According to r2SCAN0, monoclinic Pb7S2Se2Te3 (C2/m) has a volume of 30.6 Å³ per atom.
At the r2SCAN meta-GGA level, Sr2CuPdCl8 (Fmmm) (remark: not the ground state) shows a volume of 25.3 Å³ per atom.
According to MACE-MPA-0 (machine-learned potential), tetragonal GaInTe2 (I4/mcm) (ε_[100] = -1.5%, uniaxial) has a volume of 31.2 Å³ per atom.
According to r2SCAN meta-GGA, rhombohedral Mg2Zn2SeTe3 (R3m) has a volume of 29.3 Å³ per atom.
At the r2SCAN-L level, tetragonal PdRh2Nb (P4/mmm) shows a volume of 15.0 Å³ per atom.
At the SevenNet-0 (machine-learned potential) level, hexagonal Ag3SrSi2 (P6/mmm) shows a volume of 20.9 Å³ per atom.
Experimentally, SrO (Fm-3m) has a volume of 17.01 Å³/atom (diffraction). At the r2SCAN meta-GGA level, hexagonal strontium monoxide (SrO) (P6_3/mmc) shows a volume of 16.9 Å³ per atom.
At the PET-OMat-S (machine-learned potential) level, hexagonal Al3Pt (P6_3/mmc) shows a volume of 16.4 Å³ per atom.